DFT results

At the DFT (PBEsol) level, NiAg (space group P-6m2) (remark: doubtful) shows a magnetic moment of 0.12 μB/atom.

According to DFT (PBE), Cs₂TlScBr₆ (space group Fm3̄m, No. 225) has a computed smallest direct gap of 3.049 eV.

According to r2SCAN+rVV10, SnMoS₂Se₂ (space group P3m1, No. 156) (ε_biax = +0.8% in the (0001) plane) has a density of states within about 0.2 eV of the Fermi level of 0.169 states/eV per atom.

According to DFT (PBE), Ga₇CCl₁₂ (space group R3̄, No. 148) (at 4 GPa) has a change in volume of -9.900 %.

At the DFT (PBEsol) level, Al₂PAs (space group Cm, No. 8) shows a volume of 21.7 Å³/atom.

According to PBE+D3(BJ), Cu₃In₄Sn (space group P4mm, No. 99) (remark: doubtful) has a density of states within about 0.2 eV of the Fermi level of 0.432 states/eV per atom.

According to rev-vdW-DF2, Cd₆GaBi (space group R3̄m, No. 166) (remark: doubtful: it includes the strain energy of another functional's geometry) has a formation energy of 0.09 eV/atom.

According to DFT (PBE), CaSO₄ (space group F4̄3m, No. 216) (-0.5% [001] uniaxial strain) (remark: doubtful: differences from other cells or methods may come from unequal k-meshes, smearings or other settings; without LO-TO splitting) has a highest zone-center phonon of 1071 cm-1. In the lab, unstrained CaSO4 (Cmcm) shows a highest zone-centre phonon of 1160 cm⁻¹ (Raman).

At the DFT (PBE) level, PbMg₅Se₆ (space group P3m1, No. 156) (remark: doubtful) shows a hole mass (harmonic mean over directions) of 2.475 m_e.

According to DFT (PBE), rock-salt RbBr (space group Fm3̄m, No. 225) (ε_biax = +1.5% in the (110) plane) has a computed band gap of 4.12 eV. In experiments on unstrained RbBr (Fm-3m), the band gap is 7.2 eV.

According to r2SCAN+rVV10, SnGeSe₂ (space group Pmc2₁, No. 26) has a hole mass (harmonic mean over directions) of 0.345 m_e.

At the DFT (PBEsol) level, PtNiGeSi (space group Pmc21) shows a volume of 14.0 Å³/atom.